MoNi<sub>4</sub>P [Pnma]
functional: r2SCAN
mean atomic volume: 11.3 Å^3/atom

Ta<sub>6</sub>Ni<sub>7</sub> [R-3m]
functional: r2SCAN
mean atomic volume: 13.6 Å^3/atom

MnFe2NiGe2 [P-3m1]
functional: r2SCAN
mean atomic volume: 12.2 Å^3/atom

CaSc<sub>2</sub>Ni [Pmc2<sub>1</sub>]
functional: r2SCAN
mean atomic volume: 24.9 Å^3/atom

InVO<sub>3</sub> [Pcca]
functional: r²SCAN+U
mean atomic volume: 11.8 Å^3/atom

Ag<sub>3</sub>InGeO<sub>5</sub> [Cmcm]
functional: r2SCAN
mean atomic volume: 13.6 Å^3/atom

Co<sub>2</sub>Al<sub>2</sub>S<sub>5</sub> [P-3m1]
functional: r²SCAN+rVV10
mean atomic volume: 18.5 Å^3/atom

Au<sub>2</sub>IrO<sub>3</sub> [P6/mmm]
functional: r2SCAN
mean atomic volume: 15.0 Å^3/atom

Ti<sub>4</sub>Mn<sub>5</sub>Al [P4/m]
functional: r2SCAN
mean atomic volume: 14.5 Å^3/atom

Pb2TiO6 [C2/c]
functional: r²SCAN+rVV10
mean atomic volume: 12.8 Å^3/atom

Mn2WO5 [P21/c]
functional: r²SCAN+U
mean atomic volume: 13.1 Å^3/atom

RbSr<sub>2</sub>AsI<sub>2</sub> [C2/m]
functional: r2SCAN
mean atomic volume: 40.5 Å^3/atom

LaAl<sub>4</sub>Si<sub>3</sub> [R-3m]
functional: r2SCAN
mean atomic volume: 20.4 Å^3/atom

Ba<sub>2</sub>CaMnSe<sub>4</sub> [P2<sub>1</sub>/m]
functional: r2SCAN
mean atomic volume: 30.0 Å^3/atom

RhSiSe [P2<sub>1</sub>/c], spin-paired calculation
functional: r²SCAN+rVV10
mean atomic volume: 17.0 Å^3/atom

rhombohedral BiFeO3 [R3c]
functional: HSE06
mean atomic volume: 12.6 Å^3/atom
measured: volume = 12.40 Å³/atom (10 K, diffraction)